{"formula": "orthorhombic Co-Pd-Ag-In compound CoPdAgIn", "sg": "Pmmm", "case": "sheared by +4.5% between the [001] and [010] axes", "xc": "r2SCAN", "magnetic moment [μB/atom]": 0.4}
{"formula": "rutile VO₂", "sg": "P4₂/mnm", "case": "+2% [110] uniaxial strain, lateral dimensions fixed", "xc": "LDA", "magnetic moment [μB/atom]": 0.3}
{"formula": "orthorhombic Co-Pt compound CoPt₂", "sg": "Immm", "xc": "r2SCAN+SOC", "magnetic moment [μB/atom]": 0.9}
{"formula": "rhombohedral ZnMoF₆ (zinc molybdenum fluoride)", "sg": "R3̄", "xc": "WC", "magnetic moment [μB/atom]": 0.2}
{"formula": "tetragonal Hf-Co-Rh-Zn compound Hf₈CoRhZn₂", "sg": "I4/mmm", "xc": "LDA", "magnetic moment [μB/atom]": 0.0}
{"formula": "orthorhombic Mn-Co-Pt-Ni compound MnCoPtNi", "sg": "Pmmm", "case": "+1.5% (001) biaxial strain", "xc": "r2SCAN", "magnetic moment [μB/atom]": 1.7}
{"formula": "hexagonal TiBiS₂ (titanium bismuth sulfide)", "sg": "P6̄m2", "xc": "LDA (VWN)", "magnetic moment [μB/atom]": 0.0}
{"formula": "tetragonal Mn₃Ge (manganese germanide)", "sg": "I4/mmm", "case": "-0.5% (100) biaxial strain", "xc": "LDA", "remark": "not the ground state", "magnetic moment [μB/atom]": 1.1, "experiment": "unstrained Mn3Ge (D0_22, I4/mmm): saturation moment per atom 0.23 μB (298 K, composition Mn3.4Ge)"}
{"formula": "NaMoTl2F6", "sg": "Fm-3m", "case": "+2% biaxial strain in the (111) plane", "xc": "HSE06", "magnetic moment [μB/atom]": 0.3}
{"formula": "monoclinic Gd₃CuAg₂O₆ (gadolinium copper silver oxide)", "sg": "C2/m", "xc": "HSE06", "magnetic moment [μB/atom]": 1.8}
{"formula": "K2CrH5", "sg": "P4/mmm", "xc": "HSE06", "remark": "not the ground state", "magnetic moment [μB/atom]": 0.4}
{"formula": "orthorhombic FeB (iron boride)", "sg": "Cmcm", "case": "+2.4% (001) biaxial strain", "xc": "mBEEF", "magnetic moment [μB/atom]": 1.0, "experiment": "unstrained FeB (Pnma): saturation moment per atom 0.56 μB (extrapolated to 0 K)"}
{"formula": "trigonal Fe-Co-Pd compound FeCo₄Pd", "sg": "P3m1", "xc": "r2SCAN", "magnetic moment [μB/atom]": 1.7}
{"formula": "V6ZnAu", "sg": "Pm-3", "xc": "HSE06", "magnetic moment [μB/atom]": 0.7}
{"formula": "Heusler FeCo₂Ge", "sg": "Fm3̄m", "case": "+1.6% [111] uniaxial strain, lateral dimensions fixed", "xc": "LAK", "magnetic moment [μB/atom]": 1.5, "experiment": "unstrained FeCo2Ge (full-Heusler, Fm-3m): saturation moment per atom 1.435 μB"}
{"formula": "BaMnSO", "sg": "P21/m", "case": "on the lattice of BaCoSO", "xc": "HSE06", "magnetic moment [μB/atom]": 0.0}